DFT results

We ran OFR2 on a neutral Pd-on-Y antisite in intermetallic YScPd<sub>2</sub> (Fm-3m) (32-atom cell, from the pure elements) (remark: doubtful: it includes the strain energy of another functional's geometry) and found that its defect formation energy is 1.0 eV.

We ran DFT-PBEsol on hafnium molybdenum nitride (HfMoN<sub>2</sub>) (P-6m2) and found that its DOS near E<sub>F</sub> (about ±0.4 eV) is 0.445 states/eV per atom.

We ran DFT-HSE06 on sodium manganese pyrophosphate (P-1) and found that its calculated largest spacing between adjacent energy levels near the Fermi level is 4.961 eV, its calculated HOMO-LUMO energy gap ΔE<sub>HL</sub> is 4.961 eV and its largest on-site spin moment is 4.461 μ_B.

We ran DFT-HSE06 on the (100) surface of GaAlBAs3 (Imm2) (7.5 Å film) and found that its calculated direct gap E<sub>g</sub>,dir is 1.420 eV.

We ran DFT-PBEsol on a (001)-oriented surface of sodium molybdenum fluoride (NaMoF<sub>6</sub>) (Fm-3m) (8.3 Å film) and found that its magnetic moment is 0.1 μB/atom.

We ran vdW-DF3-opt2 on the (001) surface of TiSe2 (Fd-3m) (12.6 Å film) and found that its surface energy per unit area is 0.6 J/m2.

We ran DFT-HSE06 on Cl substituting for O in LaGaOS2 (Pbcm) (1 in 8) and found that its calculated largest spacing between adjacent energy levels near the Fermi level is 2.655 eV and its calculated HOMO-LUMO energy gap ΔE<sub>HL</sub> is 0.000 eV. When undoped LaGaOS2 (Pbcm) is measured, the band gap is 3.0 eV (diffuse reflectance).

When the (311) surface of Te (Pm-3m) (9.5 Å film) is calculated with DFT-PBEsol (remark: doubtful), the DOS near E<sub>F</sub> (about ±0.2 eV) is 0.439 states/eV per atom.

We ran TM on intermetallic HfPdCuIn(110) (F-43m) (13.6 Å film) (remark: doubtful: it includes the strain energy of another functional's geometry) and found that its surface energy per unit area is 1.9 J/m2.

When lanthanum manganese nitride (La<sub>3</sub>Mn<sub>2</sub>N<sub>5</sub>) (Immm) is calculated with DFT-PBEsol (remark: not the ground state), the magnetic moment is 0.4 μB/atom.

When Mg<sub>3</sub>Al<sub>2</sub>SiO<sub>8</sub> (Cm) is calculated with SCAN+rVV10, the directionally averaged hole effective mass (harmonic mean) is 3.494 mₑ.

When intermetallic Y<sub>5</sub>PdCu<sub>4</sub>(110) (P4/mmm) (9.7 Å film) is calculated with HISS (remark: doubtful: it includes the strain energy of another functional's geometry), the surface energy per unit area is 1.1 J/m2.

When a (100)-oriented surface of silver thallium iodide (AgTlI<sub>2</sub>) (I4/mcm) (12.3 Å film) is calculated with MACE-MPA-0 (machine-learned potential), the surface energy per unit area is 0.0 J/m2.

We ran mBEEF on calcium indium lead bromide (CaIn<sub>2</sub>PbBr<sub>6</sub>) (R3) and found that its volume per atom is 38 A^3/atom.

When Ba6Au3Sb2As (Immm) is calculated with r2SCAN+D4, the calculated band gap is 0.9 eV.

We ran SOGGA on the (001) surface of CaNi4Sn6 (I-42m) (9.4 Å film) (remark: doubtful: it includes the strain energy of another functional's geometry) and found that its surface energy per unit area is 0.8 J/m2.